DFT results

β-LiAg (Pm3̄m, cubic)
functional: PBE+D3(BJ)
theoretical band gap: 0.00 eV

GeBi2I2 (R-3m), +1.2% biaxial strain in the (0001) plane
functional: PBE+D3(BJ)
remark: doubtful
mean density of states in a window of roughly ±0.2 eV centred on E_F: 0.038 states/eV per atom

MnFePtNi (Pmmm)
functional: MACE-MPA-0 (machine-learned potential)
V/N: 13.1 Å³/atom

Cd3Hg2S3Se2 (R3m)
functional: PET-MAD-S 1.6+D3(BJ) (machine-learned potential)
V/N: 26.6 Å³/atom

C15 Co₂Hf, spin-polarized, FM
functional: r2SCAN meta-GGA
remark: doubtful: it includes the strain energy of another functional's geometry
formation enthalpy: -0.31 eV per atom
expt.: Co2Hf (Fd-3m): formation enthalpy = -118 kJ/mol, or -0.408 eV per atom (by direct synthesis calorimetry)

monoclinic ReMo₃S₄Te₄ (Pm, monoclinic), at a pressure of 0.5 GPa
functional: r2SCAN+D3(BJ)
length of lattice vector a: 5.943 Å
length of lattice vector b: 3.282 Å
unit-cell parameter c: 12.98 Å
mass per unit volume: 7.309 g/cm^3
average distance from each atom to its closest neighbor: 2.517 Å
shortest S nearest-neighbour distance: 2.391 Å

TiTa2W2Cr (C2/m)
functional: PET-OMat-S (machine-learned potential)
V/N: 16.4 Å³/atom

cubic perovskite PbSnO3 (Pm-3m), started as Pmmm
functional: DFT-LDA
formation enthalpy: -1.68 eV per atom

hexagonal AlB₃As₄ (P6̄m2, hexagonal)
functional: PBE+D3
formation enthalpy: 0.65 eV per atom

rhombohedral MgGaInO₄ (R3m, rhombohedral), +3% isotropic strain within the (0001) plane
functional: GGA-PBEsol
softest optical mode frequency at q = 0 (negative if unstable): 101.2 1/cm
average high-frequency dielectric constant: 4.138
directionally averaged long-wavelength refractive index: 2.034

trigonal GaCuO₂ (P3m1, trigonal)
functional: MACE-MPA-0 (machine-learned potential)
remark: without LO-TO splitting
highest Γ-point phonon frequency: 556 1/cm
expt.: GaCuO2 (rhombohedral delafossite, R-3m): highest zone-centre phonon = 729 cm⁻¹ (Raman spectroscopy)

HfZr3N4 (P-3m1), at 12 GPa
functional: GGA-PBE
mean density of states in a window of roughly ±0.4 eV centred on E_F: 0.249 states/eV per atom

monoclinic PtSnS₂Se₂ (Pm, monoclinic)
functional: PBE+D3(BJ)
length of lattice vector a: 6.415 Å
length of lattice vector b: 3.709 Å
unit-cell parameter c: 10.81 Å
mass per unit volume: 6.920 g/cm^3
average distance from each atom to its closest neighbor: 2.540 Å
β (conventional cell): 90.04 degrees

monoclinic Nb₄Pb₃Ba₃S₁₆ (C2/m, monoclinic)
functional: GGA-PBE
remark: doubtful: it includes the strain energy of another functional's geometry
formation enthalpy: -1.04 eV per atom

WMoS2Se2 (P-6m2)
functional: GFN1-xTB (tight binding)
remark: doubtful: it relaxed to a cell whose proportions differ from the given one's by over 8%
V/N: 18.2 Å³/atom

ordered InSe₀.₅S₀.₅, isolated sheet
functional: RPBE
remark: doubtful
IP: 5.93 eV

triclinic MnBaP₂O₇ (P1̄, triclinic)
functional: PBE+U
length of lattice vector a: 5.520 Å
length of lattice vector b: 7.422 Å
unit-cell parameter c: 7.678 Å

SnSiGe2 (P3m1), +3% uniaxial strain along [11-20], other dimensions held
functional: GGA-PBE
mean density of states in a window of roughly ±0.2 eV centred on E_F: 0.051 states/eV per atom

hexagonal RuZrTaN₃ (P6̄, hexagonal)
functional: GGA-PBEsol
V/N: 11.3 Å³/atom

Cs2PdAs2 (Cmcm)
functional: GGA-PBEsol
softest optical mode frequency at q = 0 (negative if unstable): 39.44 1/cm

tetragonal WO₃ (P4/ncc, tetragonal)
functional: RPBE
theoretical band gap: 0.80 eV
expt.: WO3 (P21/c): band gap = 2.75 eV (crystalline)

monoclinic W₃V₂ (C2/m, monoclinic), +1.2% uniaxial strain parallel to [001]
functional: PET-MAD-S 1.6 (machine-learned potential)
E(ε) − E(0): 1.793 meV atom⁻¹
uniaxial stress (+ tensile, − compressive): 3.102 GPa

monoclinic MgSnO₂ (Pm, monoclinic)
functional: GGA-PBE
V/N: 17.1 Å³/atom

HfZr4Ti3Si8 (Pm), +1.5% biaxial strain in the (001) plane
functional: GGA-PBE
mean density of states in a window of roughly ±0.4 eV centred on E_F: 0.383 states/eV per atom
E(ε) − E(0): 6.651 meV atom⁻¹
mean biaxial stress (tension positive): 4.199 GPa

monoclinic AlGa₂InO₆ (Cm, monoclinic)
functional: GGA-PBEsol
CBM effective mass: 0.24 m_0

monoclinic InSc₄LaN₆ (C2/m, monoclinic)
functional: PET-OMAD-S (machine-learned potential)
bulk modulus K: 160 GPa

rhombohedral InAlYScO₆ (R3, rhombohedral)
functional: SevenNet-0 (machine-learned potential)
formation enthalpy: -2.82 eV per atom

trigonal Sn₂TiSSe₅ (P3m1, trigonal)
functional: PET-OMat-S+D3(BJ) (machine-learned potential)
softest optical mode frequency at q = 0 (negative if unstable): 21.08 1/cm

trigonal AlGaInSb₃ (P3m1, trigonal)
functional: r2SCAN meta-GGA
remark: doubtful: the gap is so narrow that the bands may be inverted
harmonic mean of the directional hole effective masses: 0.075 m_0

ZrTiS4 (P-3m1), +2% biaxial strain in the (0001) plane
functional: r2SCAN meta-GGA
theoretical direct band gap: 0.374 eV

trigonal Ge₂Sb₂O₅ (P3̄m1, trigonal)
functional: DFT-LDA
V/N: 14.0 Å³/atom

monoclinic Co₂SSb₂O (Pm, monoclinic)
functional: GGA-PBE
remark: doubtful
mean density of states in a window of roughly ±0.2 eV centred on E_F: 0.229 states/eV per atom